DFT results

Formula & Symmetry & Functional & Calculated band gap [eV] & observed \\
\hline
Co2IrB & Pnma & r2SCAN & 0.00 & - \\
Ag2InGaSe4 & I-4 & HSE06 & 1.18 & AgGa0.5In0.5Se2 (alloy, I-42d): band gap 1.4 eV (optical transmission edge) \\
ZrNbO4 & C2/m & HSE06 & 1.39 & - \\
Ag2Cu3O6 & C2/m & r2SCAN & 0.00 & - \\
Pb3TiO6 & Cmc21 & r2SCAN+rVV10 & 1.35 & - \\
thorium(IV) carbide & P-3m1 & r2SCAN & 0.00 & ThC (Fm-3m): band gap 0 eV (a metal, no gap) \\
CsGa3Te8Cl12 & R32 & HSE06 & 2.21 & - \\
Nb5MoSb2 & P42/mcm & r2SCAN & 0.00 & - \\
brezinaite (Cr3S4) & C2/m & r2SCAN & 0.14 & - \\
Mn4N3 & C2/c & r2SCAN & 0.00 & - \\
Sn4C & P-3m1 & r2SCAN & 0.00 & - \\
silicon monoselenide & P-1 & r2SCAN+rVV10 & 0.49 & - \\
Li2BaFeAlAs2P & Pmmn & r2SCAN & 0.00 & - \\
Ti2GaB2 & P-6m2 & r2SCAN & 0.00 & - \\
ZnMo2O7 & C2 & HSE06 & 3.46 & - \\
Mg17In10O28(O2)4 & Cm & r2SCAN & 1.62 & - \\
CsRbZnSn & Ama2 & r2SCAN & 0.87 & - \\
CsSr4YAs4 & P2/m & r2SCAN & 1.25 & - \\
Na5RuO4 & C2/m & HSE06 & 3.27 & - \\
orthorhombic La2TiO5 & - & r2SCAN & 3.84 & - \\
Co3ZnGa3 & Pmm2 & r2SCAN & 0.00 & - \\
GeTc2O6 & Pbcn & HSE06 & 2.63 & - \\
titanium disilicide & I4/mmm & r2SCAN & 0.00 & TiSi2 (Fddd): band gap 0 eV (a metal, no gap) \\
Mn4CoIr3 & P63/mmc & r2SCAN & 0.00 & - \\